DFT results

When NbMo$_2$VS$_8$ (P2/m) is calculated with LDA+U, the density of states within about 0.4 eV of the Fermi energy is 0.660 states/eV per atom.

When Ga$_4$ZnMn$_5$ (P4/mmm) (+2.4% (001) biaxial strain, out-of-plane dimension fixed) is calculated with PBEsol, the density of states within about 0.2 eV of the Fermi energy is 0.575 states/eV per atom, the spin polarization near the Fermi level is -37.99 %, the maximum atom-resolved spin moment is 2.671 μ_B and the average in-plane normal stress (+ tensile, − compressive) is 7.122 GPa.

When PbSnPd$_4$Sc$_4$ (P4/mnc) is calculated with r2SCAN, the density of states within about 0.4 eV of the Fermi energy is 0.482 states/eV per atom and the total-energy difference E − E(ordered P4/m) is 0.729 meV per atom.

When NiAuRb$_2$F$_6$ (Fm$\bar{3}$m) is calculated with r2SCAN, the formation energy is -2.21 eV/atom.

When Mn$_3$Ti$_9$CN$_2$ (P$\bar{3}$m1) is calculated with PBEsol, the volume per atom is 13.5 Å³/atom.

We ran LDA on Ca$_2$NCl (R$\bar{3}$m) (remark: doubtful) and found that its hole effective mass (harmonic mean over directions) is 2.048 m_e.

When NbYBa$_2$O$_6$ (Fm$\bar{3}$m) is calculated with PBEsol (remark: doubtful), the conduction-band effective mass is 0.65 m_e.

When Ga3PAs2 (C2/m) (C2/m order with 50% unlike pairs) is calculated with HSE06, the theoretical bandgap energy is 0.00 eV.

We ran MACE-MPA-0 (machine-learned potential) on CoMg$_2$PN$_4$ (I$\bar{4}$2m) and found that its bulk modulus B$_0$ is 169 GPa.

We ran r2SCAN+D3(BJ)-ATM on Chevrel-phase Mo$_3$Te$_4$ and found that its volume per atom is 25.7 Å³/atom. As measured, Mo3Te4 (R-3) has a volume of 24.94 Å³/atom (293 K, diffraction).

We ran PBEsol on Zr4NbCN4 (R3m) (+3.6% biaxial strain in the (0001) plane) and found that its volume per atom is 12.2 Å³/atom.

We ran AM05 on GaW$_3$C$_2$ (P6$_3$/mmc) and found that its density of states within about 0.4 eV of the Fermi energy is 0.590 states/eV per atom.

When Y$_2$AsBi (P4/mmm) is calculated with PBEsol, the volume per atom is 27.1 Å³/atom.

When Pd$_3$Rh$_2$Fe$_2$ (R3m) is calculated with r2SCAN, the total magnetic moment per atom is 1.24 μB per atom.

We ran r2SCAN on In$_2$Li$_3$ (R$\bar{3}$m) (-1% (0001) biaxial strain) and found that its density of states within about 0.2 eV of the Fermi energy is 0.194 states/eV per atom, its strain energy is 1.711 meV per atom and its average in-plane normal stress (+ tensile, − compressive) is -1.098 GPa.

When MgP2 (Cmce) is calculated with PBEsol, the shear modulus (VRH average) is 41.47 GPa, the polycrystalline Young's modulus (Hill) is 103.2 GPa, the Poisson's ratio (Voigt–Reuss–Hill average) is 0.245, the longitudinal sound velocity v$_l$ (polycrystalline) is 6.882 km/s and the isotropic aggregate V$_S$ is 4.000 km/s.